Experiment gives SbSI (Pnma) an optical gap of 1.95 eV (paraelectric, 300 K, optical absorption edge). G0W0 from r2SCAN, plus r2SCAN's shift by spin-orbit coupling predicts that paraelectric antimony sulfoiodide (using the r2SCAN-rVV10 relaxed structure) has a calculated E_g of 2.3 eV.
When SnGeS3 (P21/c) is measured, the band gap is 2.23 eV. G0W0 from HSE06 predicts that SnGeS3 (P21/c) (using the r2SCAN-rVV10 relaxed structure) has a calculated direct band gap of 2.87 eV.
As measured, RbY(TeO3)2 (Pnma) has a = 13.728, b = 6.041, c = 8.632 Å (298 K, diffraction, on the paper's own axes). revPBE+D3 predicts that RbY(TeO3)2 (Pnma) has a unit-cell parameter a of 13.611 Å, a lattice parameter b of 6.120 Å and a lattice parameter c of 8.629 Å.
In the lab, K2EuSiSe5 (P21/c) shows a band gap of 2.0 eV (monoclinic). revPBE gives K2EuSiSe5 (P21/c) a calculated E_g of 0.2 eV.
optB86b-vdW gives CdCl2-type nickel chloride (R-3m) (remark: in its own antiferromagnetic order) a magnetic moment of 0.0 Bohr magnetons per atom.
DFT-HSE06 gives GdFeO3-type YTiO3 a highest Γ-point phonon frequency including LO-TO splitting of 693 cm^-1.
vdW-DF-cx gives chalcopyrite cadmium tin arsenide a volume per atom of 28 A^3/atom.
In the lab, HgF (I4/mmm) shows a volume of 18.25 Å³/atom (diffraction). optB88-vdW gives mercurous fluoride (I4/mmm) a volume per atom of 19 A^3/atom.